Computed values

With LC-ωPBE, we obtain for Bi at the As position (site 2 of 3) in ordered GaP₀.₁₂₅As₀.₆₂₅Sb₀.₂₅ [Pmm2] (1 of 10 replaced) a calculated maximum gap around the Fermi energy of 5.044 eV and a calculated HOMO-LUMO gap of 5.044 eV.
With TASK, we obtain for a neutral Se-on-Te antisite (site 3 of 3) in ordered W₀.₂₅Mo₀.₇₅Se₁.₂₅Te₀.₇₅ [Pm] (24 atoms per supercell) a calculated maximum gap around the Fermi energy of 0.987 eV and a calculated HOMO-LUMO gap of 0.987 eV.
With HSEsol+SOC, we obtain for Y at the Lu position in strontium lutetium bismuth oxide (Sr₂LuBiO₆) [P2₁/c] (1 of 4 replaced) a calculated maximum gap around the Fermi energy of 3.588 eV and a calculated HOMO-LUMO gap of 3.588 eV.
Calculations on K at the Rb position in RbBS₃ [P2₁/c] (1 of 8 replaced) with r2SCANh yield a calculated maximum gap around the Fermi energy of 3.419 eV and a calculated HOMO-LUMO gap of 3.419 eV.
With hybrid DFT (HSE06), we obtain for Zr at the vanadium position in V₂Ag₂MgBaO₈ [P-3] (25% Zr doping) a calculated maximum gap around the Fermi energy of 2.450 eV, a calculated HOMO-LUMO gap of 1.086 eV, a total magnetic moment per cell of 1 Bohr magnetons and a largest single-site spin moment (m_max) of 0.435 Bohr magnetons.
With MS2, we obtain for neutral interstitial Sr in lithium strontium selenide (Li₂SrSe₂) [P-3m1] (30 atoms per supercell) a calculated maximum gap around the Fermi energy of 3.106 eV and a calculated HOMO-LUMO gap of 0.000 eV.
Calculations on Ge substituting for Zn in chalcopyrite ZnSiAs2 [I-42d] (6.25% Ge) with mBEEF yield a calculated maximum gap around the Fermi energy of 0.674 eV and a calculated HOMO-LUMO gap of 0.351 eV. When undoped ZnSiAs2 (I-42d) is measured, the band gap is 1.7 eV.
Calculations on Au at the In position in delafossite InCuO₂ (1 of 7 replaced) with hybrid DFT (HSE06) yield a calculated maximum gap around the Fermi energy of 1.331 eV, a calculated HOMO-LUMO gap of 1.331 eV, a total magnetic moment per cell of 2 Bohr magnetons and a largest single-site spin moment (m_max) of 0.815 Bohr magnetons.
Calculations on P at the O position (2-fold site) in CuSiO₃ [Pmma] (1 of 18 replaced) with rVV10 (remark: not the ground state; doubtful: the moment doesn't fit the electron count, so bands are partly filled on this k-mesh) yield a calculated maximum gap around the Fermi energy of 1.454 eV and a calculated HOMO-LUMO gap of 0.000 eV. As measured, undoped CuSiO3 (dehydrated dioptase, R-3) has a band gap of 3.52 eV (powder, 300 K, UV-VIS reflectance).
Calculations on rhodium sulfide (Rh₂S₃) [Pbcn] with MS0 yield a calculated maximum gap around the Fermi energy of 0.882 eV and a calculated HOMO-LUMO gap of 0.882 eV. As measured, Rh2S3 (Pbcn) has a band gap of 0.8 eV (orthorhombic, thermal gap).
Calculations on neutral interstitial Mo in ordered W₀.₅Mo₀.₅Se₂ [P-6m2] (24 atoms per supercell) with hybrid DFT (HSE06) (remark: doubtful) yield a calculated maximum gap around the Fermi energy of 0.225 eV, a total magnetic moment per cell of 0.500 Bohr magnetons and a largest single-site spin moment (m_max) of 0.516 Bohr magnetons. As measured, W0.5Mo0.5Se2 (monolayer, P63/mmc) has an optical gap of 1.57 eV (monolayer, 300 K, photoluminescence).
Calculations on Ga₆CdN₂P₅ [C2] (middle pair) with hybrid DFT (HSE06) yield a calculated maximum gap around the Fermi energy of 0.223 eV and a calculated HOMO-LUMO gap of 0.000 eV.
With hybrid DFT (HSE06), we obtain for Ni at the C position in Si₂CN₄ [Aea2] (12.5% Ni doping) a calculated maximum gap around the Fermi energy of 3.035 eV and a calculated HOMO-LUMO gap of 2.676 eV.
Calculations on the neutral Te vacancy (site 3 of 3) in Cd₇S₃SeTe₃ [R3m] (42 atoms per supercell) with hybrid DFT (HSE06) yield a calculated maximum gap around the Fermi energy of 0.979 eV and a calculated HOMO-LUMO gap of 0.979 eV.
With hybrid DFT (HSE06), we obtain for a neutral Al vacancy (site 3 of 3) in Al6PAs5 [P-4m2] (48-atom cell) (remark: doubtful: the cell, or its vacuum, may be too small for this result) a calculated maximum gap around the Fermi energy of 1.225 eV.
With rVV10, we obtain for Y substituting for Sb in SnSb2Te4 [R-3m] (1 in 8) a calculated maximum gap around the Fermi energy of 0.466 eV and a calculated HOMO-LUMO gap of 0.466 eV.